crystal & space group & system & measured & theory & remark & result \\
\hline
RbKCdTe2 & I-4m2 & - & - & r2SCAN & - & E$_{f}$ -0.84 eV atom⁻¹ \\
BaPbBO$_{3}$Br & P3, #143 & - & - & r2SCAN & - & V/N 23.2 Å³ per atom \\
TiPdPtAu & I-4m2, #119 & - & - & HSE06 & - & E$_{f}$ -0.74 eV atom⁻¹ \\
Cs$_{2}$CdCl$_{2}$Br$_{2}$ & I4/mmm, #139 & - & - & r²SCAN+D3(BJ)-ATM & without LO-TO splitting & top zone-centre optical mode 219 cm-1 \\
CsRb3As4H4 & P1 & - & - & PBEsol & doubtful: it relaxed to a cell whose proportions differ from the given one's by over 8% & E$_{f}$ -0.28 eV atom⁻¹ \\
Mg3Sc2Ru & P4/mmm & - & - & PET-OMat-S (machine-learned potential) & - & single-crystal elastic constant C44 44.92 GPa; isotropic Poisson ratio (VRH) 0.247; speed of sound (longitudinal, polycrystalline) 5.392 km s⁻¹; transverse acoustic velocity v$_{T}$ in polycrystalline form 3.127 km s⁻¹; Debye temperature derived from elastic moduli 373.3 K \\
ZnCd$_{5}$S$_{4}$Se$_{2}$ & Cm, #8 & - & - & PBEsol & doubtful & one-third of the trace of the high-frequency dielectric tensor 6.732; directionally averaged long-wavelength refractive index 2.595 \\
ordered Mg$_{0.5}$Hg$_{0.5}$S & P3m1, #156 & +2.25% uniaxial strain along [1-100] & - & HSE06 & without LO-TO splitting & top zone-centre optical mode 357 cm-1 \\
MnRuAuAl & F-43m, #216 & - & - & PBEsol & without LO-TO splitting & top zone-centre optical mode 278 cm-1 \\
Cs$_{4}$BeP$_{2}$ & R-3m, #166 & - & - & DD-RSH-CAM+SOC & - & theoretical bandgap 2.27 eV \\
AlAu & P-6m2 & 1 + 1 superlattice & - & PBEsol & - & density of electronic states g(E) within roughly 0.4 eV on either side of the Fermi level 0.330 states/eV per atom; Drude ħω_p (rms average over x, y and z) 7.943 eV; ω$_{p}$ (basal plane) 7.761 eV; bare c-axis plasma frequency ω$_{p}$,c 8.295 eV; ⟨ρλ⟩ (orientational average) 9.161 10⁻¹⁶ Ω m²; ρ$_{0λ}$ within the basal plane 9.671 10⁻¹⁶ Ω m² \\
Ba$_{3}$Ca$_{2}$SnS$_{6}$ & C2, #5 & on the lattice of Ba3Pb2SnS6 & - & PBEsol & without LO-TO splitting & top zone-centre optical mode 244 cm-1 \\
CdHg$_{2}$SnTe$_{4}$ & I-4, #82 & on the lattice of CdHg2ZnTe4 & - & SG4 & - & theoretical bandgap 0.00 eV \\
CdHgS2 & R3m & at 3 GPa & - & HISS & - & theoretical direct band gap 1.538 eV \\
Hf6CNO & P312 & -4.5% uniaxial strain along [1-100] & - & MS-B86bl & - & density of electronic states g(E) within roughly 0.2 eV on either side of the Fermi level 0.674 states/eV per atom \\
CuBiO2 & C2/m & - & - & PBEsol+U & - & V/N 16.8 Å³ per atom \\
ZnPd$_{3}$Cu$_{4}$ & Im-3m, #229 & - & - & PBEsol & doubtful: the cell and its end members may not have kept one structure & mixing energy relative to PdCu and ZnCu in the Pm-3m structure -46.52 meV/atom \\
In3GaSe6 & R3 & - & - & LDA & doubtful: it includes the strain energy of another functional's geometry & E$_{f}$ -0.44 eV atom⁻¹ \\
Ga3VO7 & R3m & - & - & PBEsol & - & static relative permittivity 10.6 \\
L12 TaCo$_{3}$ & - & +0.8% biaxial strain in the (111) plane & - & PBEsol+DMFT & - & largest long-lived d-shell local moment in the paramagnetic state 0.222 μ_B; max. instantaneous d moment 1.444 μ_B; quasiparticle mass renormalization 1.493 \\
ScPd5Sb & P4/mmm & - & - & r2SCAN & - & V/N 17.1 Å³ per atom \\
Cd$_{2}$MgCaSe$_{4}$ & P2/m, #10 & - & - & M06-SX & - & theoretical bandgap 1.54 eV \\
MgHg$_{2}$Zn$_{3}$Se$_{6}$ & P3m1, #156 & - & - & PET-OMAD-S+D3(BJ) (machine-learned potential) & - & E$_{f}$ -0.51 eV atom⁻¹ \\
zinc-blende aluminum nitride & - & +2% biaxial strain in the (001) plane & unstrained AlN (P63mc): volume = 10.43 Å³/atom (diffraction) & r2SCAN & - & V/N 10.6 Å³ per atom \\
Fe$_{2}$Pd$_{3}$Zn & P4/mmm, #123 & - & - & HSE06 & without LO-TO splitting & top zone-centre optical mode 225 cm-1 \\
CaMg$_{2}$Cu$_{2}$ & I4/mmm, #139 & - & - & MACE-MPA-0 (machine-learned potential) & - & lowest Γ-point phonon frequency excluding acoustic modes (imaginary reported as negative) 107.7 cm-1 \\
orthorhombic MgSiN2 & Pna21 & +1.2% uniaxial strain along [100] & - & PBEsol & - & energy relative to the unstrained structure 1.131 meV/atom; uniaxial stress (tension positive) 2.859 GPa \\
MgPbCdSnTe4 & P2/m & - & - & HSE06 & - & mixing energy relative to Pb$_{2}$CdSnTe$_{4}$ and Mg$_{2}$CdSnTe$_{4}$ in the P2/m structure 8.674 meV/atom \\
NbRuAs & F-43m, #216 & - & - & PET-OMat-S+D3(BJ) (machine-learned potential) & - & V/N 17.3 Å³ per atom \\
SrGeAs$_{2}$O$_{8}$ & C2/m, #12 & - & - & DSH & - & theoretical direct band gap 7.228 eV \\
CsKGe2F6 & Pm & - & - & LDA & - & V/N 17.9 Å³ per atom \\
InAlTe$_{3}$ & P2$_{1}$/m, #11 & +2.4% shear strain between [010] and [001] & - & MACE-MPA-0+D3(BJ) (machine-learned potential) & without LO-TO splitting & top zone-centre optical mode 354 cm-1 \\